Benchmark for orthorhombic Bi2Se3 (Pnma)

Volume
- calculated, GFN1-xTB (tight binding): 25.15 Å³/atom
- calculated, PET-OMAD-S (machine-learned potential): 27.46 Å³/atom
- calculated, PET-MAD-S 1.6 (machine-learned potential): 30.02 Å³/atom
- calculated, BEEF-vdW: 31.26 Å³/atom
- calculated, r2SCAN meta-GGA: 29.71 Å³/atom
- calculated, r2SCAN+D4: 28.76 Å³/atom
- calculated, HSE06 hybrid DFT: 29.93 Å³/atom
- calculated, r2SCAN+D3(BJ): 28.42 Å³/atom
- calculated, PET-OMAD-S+D3(BJ) (machine-learned potential): 25.8 Å³/atom
- calculated, DFT (PBEsol): 27.43 Å³/atom
- calculated, rVV10: 29.6 Å³/atom
- calculated, vdW-DF-cx: 27.51 Å³/atom
- calculated, DFT (PBE): 30.47 Å³/atom
- calculated, PET-OMat-S (machine-learned potential): 30.3 Å³/atom
- expt.: 28.11 Å³/atom (diffraction)

Highest zone-center phonon (calculated without LO-TO splitting)
- calculated, r2SCAN+rVV10: 193 cm⁻¹
- expt.: 170 cm⁻¹ (orthorhombic Pnma (guanajuatite), 10 K, Raman spectroscopy)